{"formula": "ordered Ge₀.₆₂₅Sn₀.₃₇₅", "sg": "P3m1", "case": "-2% biaxial strain in the (11-20) plane", "xc": "PBE+D3", "average DOS within approximately ±0.2 eV of the Fermi level [states/eV per atom]": 0.071, "E(ε) − E(0) [meV/atom]": 7.775, "average of the two in-plane principal stresses (tension taken as positive) [GPa]": -2.244}
{"formula": "tantalum nitride TaN", "sg": "P6₃/mmc", "case": "-1.5% biaxial strain in the (0001) plane", "xc": "AM05", "volume [Å^3/atom]": 10, "experimental value": "unstrained TaN (P63/mmc): volume 9.89 Å³/atom (diffraction)"}
{"formula": "praseodymium nitride PrN", "sg": "Fm3̄m", "case": "+0.5% biaxial strain in the (001) plane", "xc": "DFT (PBEsol)", "magnetic moment [μB per atom]": 0.9}
{"formula": "hafnium zirconium nitride HfZr₂N₃", "sg": "P3̄m1", "xc": "PET-OMAD-S (machine-learned potential)", "volume [Å^3/atom]": 12}
{"formula": "H₂SiSnV₂", "sg": "Pmm2", "case": "on the lattice of V2SnGeH2", "xc": "DFT (PBEsol)", "average nearest-neighbour interatomic distance [Å]": 2.080, "mean bond length between the Si site and its 12 nearest neighbours [Å]": 2.619}
{"formula": "Pb2SSe", "sg": "R-3m", "xc": "DFT (PBEsol)", "Voigt–Reuss–Hill shear modulus [GPa]": 31.45, "E_VRH [GPa]": 79.62, "second-order elastic constant C11 [GPa]": 96.70, "second-order elastic constant C12 [GPa]": 29.30, "second-order elastic constant C13 [GPa]": 44.19}
{"formula": "sodium lanthanum bismuth iodide NaLaBiI", "sg": "P4/mmm", "xc": "DFT (PBE)", "heat of formation [eV/atom]": -1.1}
{"formula": "InGaNSb", "sg": "R3m", "case": "+2.4% biaxial strain in the (10-10) plane", "xc": "DFT (PBE)", "volume [Å^3/atom]": 23}